Simulation summary

Within vdW-DF-cx, GeSi5N8 in Pm is found to have a hole effective mass (harmonic mean over directions) of 1.056 m_e.
Within PBE, CaTaO₃ in Pm-3m is found to have a bulk elastic modulus of 189 GPa.
In4AlPSb4 in P4mm was studied in PBEsol, where its E_form equals 0.11 eV/atom.
LaNiBN in P4/nmm (+3% (100) biaxial strain, out-of-plane dimension fixed) was studied in r²SCAN, where its D(E) averaged from about 0.2 eV below to about 0.2 eV above E_F equals 0.455 states/eV per atom.
2H-AlN ((11-20) biaxial strain, ε = -4.5%) was studied in PBE, where its E_strained − E_unstrained equals 50.99 meV per atom and its average in-plane stress (tensile positive) equals -16.41 GPa.
TaSbO₅ in Amm2 was studied in PBEsol (remark: without LO-TO splitting), where its ω_max(Γ) equals 881 cm-1.
Within SevenNet-0+D3(BJ) (machine-learned potential), BiSb3Te6 in R3m (-1% biaxial strain in the (0001) plane) is found to have an E_strained − E_unstrained of 0.955 meV per atom and an average in-plane stress (tensile positive) of -0.492 GPa.
ZrCoGe₂Si₂ in R3m was studied in PBE, where its calculated density equals 5.864 g cm⁻³, its mean NN distance equals 2.412 Å, its cell length a equals 3.751 Å, its c equals 24.51 Å and its average of the 8 shortest interatomic distances from the Zr site equals 2.850 Å.
Experiment gives unstrained BN (cubic, F-43m) an electronic permittivity of 4.5 (300 K). Within PBEsol, w-BN (under uniaxial strain of +1% in the [11-20] direction) is found to have a frequency of the lowest Γ-point optical mode (negative values denote imaginary frequencies) of 466.7 cm-1 and a mean high-frequency relative permittivity of 4.650.
An atomically thin sheet of TiS₂ (in the unit cell of TiSe₂) was studied in PBEsol, where its electron affinity (EA) equals 5.72 eV.
In experiments on unstrained MoP (P-6m2), the volume is 14.35 Å³/atom (diffraction). Within PBEsol, MoP in P63/mmc (+1.5% uniaxial strain along [1-100]) is found to have a mean atomic volume of 14.3 Å3/atom.
ZrWN₂ in P-6m2 was studied in PBE, where its mean atomic volume equals 12.9 Å3/atom.
MoVTe4 in P-6m2 was studied in rev-vdW-DF2, where its cell length a equals 3.559 Å, its c equals 13.77 Å, its calculated density equals 7.225 g cm⁻³ and its mean NN distance equals 2.716 Å.
Within rVV10, TaNb₃N₄ in C2 (shear strain of +1.5% between the [100] and [001] directions) (remark: doubtful: the k-points may have missed a band edge, or a crossing of bands) is found to have a hole effective mass (harmonic mean over directions) of 0.831 m_e.
Within MACE-MPA-0 (machine-learned potential), Ba2BiNbO6 in Pmm2 is found to have a frequency of the lowest Γ-point optical mode (negative values denote imaginary frequencies) of -190.1 cm-1.
Within PBE, PbCdS₂ in P3m1 is found to have a calculated minimum direct energy gap of 1.887 eV.
RbKS3 in Cmc21 was studied in HSE06@PBE, where its calculated E_g equals 2.39 eV.
BaReO₃ in P6₃mc ((0001) biaxial strain, ε = +2%) was studied in PBEsol, where its cell length a equals 5.856 Å, its c equals 5.351 Å, its calculated density equals 7.764 g cm⁻³, its mean NN distance equals 2.154 Å, its distance from rhenium to the closest atom in its first coordination shell equals 2.013 Å and its largest Re–ligand distance in the first coordination shell equals 2.030 Å.
Within MACE-MPA-0 (machine-learned potential), a sheet of WS2 (+1% uniaxial strain along a shortest lattice vector, other dimensions held) (remark: without LO-TO splitting) is found to have an ω_max(Γ) of 418 cm-1.
Within PBE, C15 Mg2La in Fd-3m is found to have a D(E) averaged from about 0.2 eV below to about 0.2 eV above E_F of 0.954 states/eV per atom.
ZnCdO₂ in P4/mmm ((100) biaxial strain, ε = +2.4%) was studied in SCAN, where its mean atomic volume equals 11.9 Å3/atom.
Within HSE06, Cd₄SSe₃ in Cm is found to have a calculated E_g of 1.83 eV.
Within MACE-MPA-0+D3(BJ) (machine-learned potential), MgHg₂BeS₄ in P3m1 is found to have a mean atomic volume of 22.0 Å3/atom.
Experimentally, NiFe (P4/mmm) has a volume of 11.49 Å³/atom (diffraction). Within MACE-MPA-0 (machine-learned potential), NiFe in R-3m is found to have a mean atomic volume of 11.4 Å3/atom.
Within PBE, La₂Ru₆SiGe₃ in P-6m2 (-3.6% (0001) biaxial strain, out-of-plane dimension fixed) is found to have a D(E) averaged from about 0.4 eV below to about 0.4 eV above E_F of 0.835 states/eV per atom and an average in-plane stress (tensile positive) of -14.67 GPa.
Mn₂P₂O₇ in P2₁/c ((001) biaxial strain, ε = +1.6%) was studied in LDA (remark: not the ground state), where its largest Mn–ligand distance in the first coordination shell equals 2.268 Å and its strain component in the direction normal to (001) equals -1.876 %.
Within r2SCAN+D4, B1 AgCl (under uniaxial strain of -1.5% in the [001] direction) is found to have an E_strained − E_unstrained of 0.723 meV per atom and a stress along the uniaxial loading direction (positive for tension) of -0.750 GPa.
Ge₄SeTe₃ in C2/m was studied in optB86b-vdW (remark: doubtful: it includes the strain energy of another functional's geometry), where its E_form equals -0.16 eV/atom.
SrBaZr₂O₆ in P4/mmm was studied in PBE0@PBE, where its calculated minimum direct energy gap equals 6.124 eV.
Within PET-OMAD-S (machine-learned potential), Cd₂ZnSeTe₂ in P3m1 ((10-10) biaxial strain, ε = +1.6%) is found to have an E_strained − E_unstrained of 3.379 meV per atom and an average in-plane stress (tensile positive) of 1.111 GPa.
Within SevenNet-l3i5 (machine-learned potential), Fe₃Co in Cmmm (under uniaxial strain of -1.5% in the [001] direction) is found to have a mean atomic volume of 11.2 Å3/atom.
CdZn₃S₄ in Amm2 was studied in PBEsol, where its mean atomic volume equals 20.6 Å3/atom.